1. EuPtZn2Ge in #107: r2SCAN energy of formation -0.7 eV/atom
2. L12 Pt3Zn: PBE energy of formation -0.3 eV/atom
3. Sr2HfGeO6 in I4/m: r2SCAN energy of formation -3.1 eV/atom
4. pyrite-type ZnO2: HSE06 calculated least direct gap 4.60 eV
5. LiAlS2 in #26, gap: HSE06, wavelength: 589, thickness: 500: r2SCAN+rVV10 with independent particles and HSE06's gap, where absorption reaches 1 per μm (remark: by direct transitions alone, 0.45 eV above the indirect gap) photon energy at which absorption reaches 1 per μm 4.88 eV
6. TiNbOs2 in #225: PBE net moment 0.0 μB/atom
7. FeCl2·2H2O in #8: r2SCAN+U+rVV10 volume 13 Å³/atom; vs experiment: FeH4Cl2O2 (C2/m): volume = 12.06 Å³/atom (diffraction)
8. BiXeF7 in #11: r2SCAN+D4 calculated band gap 3.1 eV
9. RaBaFe2O5 in #5: r2SCAN+rVV10 largest atomic moment 3.42 μB, magnetisation 0.00 T, lead of parallel spins over the best other order -326 meV per magnetic atom
10. CoO2 in #115: r2SCAN+U volume 22 Å³/atom; vs experiment: CoO2 (Cm): volume = 10.12 Å³/atom (diffraction)
11. Mn4Rh4PdSb in C2/m: r2SCAN+rVV10 density 9.75 g/cm³, cohesive energy 4.94 eV/atom, states at Fermi level 0.263 per eV per atom
12. Zr2Al4C5 in #166: r2SCAN shear modulus 138 GPa, Young's modulus 335 GPa
13. Tm2S3 in #167: HSE06 energy of formation -2.3 eV/atom
14. Rb2LiMoCl6 in #146, double counting: following, kelvin: 1200: PBEsol+DMFT at 1200 K magnetic ions' share of the states at the poorer edge of the gap by DMFT, taken as 0 if there is no gap or a wide band sets it 50 %
15. Ta4W3C4 in #139: PBE density 15.77 g/cm³, energy above competing phases 19 meV/atom, cohesive energy 8.53 eV/atom, states at Fermi level 0.25 per eV per atom
16. NbIBr3 in Cm: r2SCAN+rVV10 volume 31 Å³/atom